1. La3NbSb5 (space group P63/mcm, No. 193): GGA-PBE ΔH_f -0.9 eV/atom
2. ReCl3 (space group R32, No. 155): r²SCAN+rVV10 ΔH_f -0.9 eV/atom; vs experimental value: ReCl3 (R-3m): formation enthalpy -0.684 eV/atom (298 K)
3. RbAuI3 (space group I4/mmm): HSEsol ΔH_f -0.7 eV/atom
4. Ca3AsN (space group Pnma): GGA-PBE ΔH_f -1.1 eV/atom
5. Tl3InAs2 (space group P-1): r²SCAN+rVV10 ΔH_f -0.1 eV/atom
6. Co2O2(SO4)·3H2O (space group P-1, No. 2): r²SCAN+rVV10 ΔH_f -1.2 eV/atom
7. Li2CaMgBi2 (space group P-4m2, No. 115): r²SCAN ΔH_f -0.7 eV/atom
8. LiScZrO4 (space group P2/c): r²SCAN ΔH_f -3.4 eV/atom
9. ZnFeCrO4 spinel (space group Imma, No. 74): r²SCAN+U ΔH_f -2.0 eV/atom
10. KTlPo (space group F-43m, No. 216): GGA-PBE ΔH_f -0.5 eV/atom
11. LiSrBi (space group P4/nmm): r²SCAN ΔH_f -1.0 eV/atom
12. NaBiO2 (space group P42mc, No. 105): r²SCAN+rVV10 ΔH_f -1.5 eV/atom
13. NaBO2 (space group P21/c): HSE ΔH_f -2.3 eV/atom; vs experimental value: NaBO2 (R-3c): formation enthalpy -975.7 kJ/mol (298 K)
14. TlNi2SbTe2 (space group P63/mmc, No. 194): r²SCAN ΔH_f -0.3 eV/atom
15. ThMn2Be2 (space group I4/mmm): r²SCAN ΔH_f 0.0 eV/atom
16. V2MoI6 (space group P-31m): r²SCAN+U+rVV10 ΔH_f -0.6 eV/atom
17. MnScO3 (space group R3, No. 146): r²SCAN+U ΔH_f -2.9 eV/atom
18. CsGaS2-mC16: r²SCAN ΔH_f -1.3 eV/atom
19. Ba2LuTaO6 (space group I4/mmm, No. 139): r²SCAN ΔH_f -3.5 eV/atom
20. KLaFe4O8 (space group P-31m, No. 162): r²SCAN+U ΔH_f -2.1 eV/atom
21. alpha-LiAlO2 (space group R-3m): r²SCAN0 ΔH_f -3.0 eV/atom; vs experimental value: LiAlO2 (P41212): formation enthalpy -1190 kJ/mol (298 K, Kubaschewski's thermochemical tables)
22. Hf2Ir2PtZn (space group P-3m1, No. 164): r²SCAN ΔH_f -0.9 eV/atom
23. CaAl2Se4 (space group P4/nbm): r²SCAN ΔH_f -1.4 eV/atom
24. K2AuP (space group Cmcm, No. 63): GGA-PBE ΔH_f -0.5 eV/atom
25. BaPa2O6 (space group P63/mcm, No. 193): r²SCANh ΔH_f -3.7 eV/atom
26. Nb3SeI7 (space group P3m1): r²SCAN+rVV10 ΔH_f -0.7 eV/atom
27. Gd2MgCu2 (space group P4/mbm, No. 127): GGA-PBE ΔH_f -0.2 eV/atom
28. AgSrSF (space group P4/nmm, No. 129): r²SCAN ΔH_f -2.3 eV/atom
29. HClO (space group P212121, No. 19): r²SCAN+rVV10 ΔH_f -0.4 eV/atom
30. Li3BO3 (space group P63/m, No. 176): r²SCAN ΔH_f -2.4 eV/atom
31. Na2AgAs (space group Cmcm, No. 63): r²SCAN+rVV10 ΔH_f -0.4 eV/atom
32. 2H-PbI2: HSEsol ΔH_f -0.7 eV/atom; vs experimental value: formation enthalpy -41.77 kcal/mol (298 K)